Sr2CuGe2O7 (#113), (1 0 0) slab, 12.4 Å thin film by DFT (PBEsol) => calculated Eg 0.34 eV
TiMnCu4In2 (P4/mmm), Hf substituting for Ti, 1 in 4 by r2SCAN meta-GGA => electronic density of states near the Fermi level (within about 0.4 eV) 0.364 states/eV per atom, spin polarization around the Fermi energy 7.22 %, cell spin magnetic moment 17.56 μB, maximum atom-resolved spin moment 4.107 μB
Y5NiAu4 (#123), (1 1 0) slab, 9.9 Å thin film by HSE06 hybrid DFT (remark: doubtful: it includes the strain energy of another functional's geometry) => surface energy σ 1.02 J/m2
plattnerite (plumbic oxide), (1 1 0) slab, 10.6 Å thin film by mTASK => ionization potential 7.12 eV
MgNi2O4 (#141), Ga dopant on a Mg site, 1/4 substitution by r2SCAN meta-GGA => cell spin magnetic moment 9 μB, maximum atom-resolved spin moment 1.078 μB
MgSc3In2 (#123) by MACE-MPA-0 (machine-learned potential) => bulk modulus 58 GPa
Ca2In4O7N (#8), two solute atoms near each other by MACE-MPA-0+D3(BJ) (machine-learned potential) => pair binding energy (negative = bound) -0.220 eV
Au4Sn2Bi3 (#12), (1 0 0) slab, 11.8 Å thin film by MS-B86bl (remark: doubtful: it includes the strain energy of another functional's geometry) => surface energy σ 0.35 J/m2
VNi2Ge, thin film exposing the (010) face, ~8 Å thick, indexed on the ordered crystal's axes by rev-vdW-DF2 => work function Φ 4.81 eV
Mg4Sn3 (#71), (0 0 1) slab, 11.3 Å thin film by SevenNet-0 (machine-learned potential) => surface energy σ 0.49 J/m2
trizinc divanadate (#64), Zr dopant on a vanadium site, 1/4 substitution by r2SCAN meta-GGA => cell length a 6.076 Å, unit-cell edge length b 11.78 Å, c lattice constant 8.328 Å, avg. dopant–NN distance (4 neighbors) 1.980 Å, change in average atomic volume 3.564 %
Pt2Cu3 (#12), neutral interstitial C atom, supercell size: 30 atoms by r2SCAN meta-GGA => electronic density of states near the Fermi level (within about 0.4 eV) 0.504 states/eV per atom
SrGa5 (#191) by r2SCAN meta-GGA => formation energy from the elements -0.26 eV per atom
NbNiAl2 (#123) by r2SCAN meta-GGA => formation energy from the elements -0.54 eV per atom
LaGaOS2 (#57), Cl dopant on an O site, 1/8 substitution by HSE06 hybrid DFT => calculated widest DOS gap near the Fermi level EF 2.655 eV, calculated energy gap between occupied and unoccupied states 0.000 eV [measured: undoped LaGaOS2 (Pbcm): band gap = 3.0 eV (diffuse reflectance)]
Ba4Bi2O (#11), neutral Bi vacancy (11-fold site), supercell size: 28 atoms by DFT (PBEsol) (remark: doubtful) => cell spin magnetic moment 0.498 μB, maximum atom-resolved spin moment 0.006 μB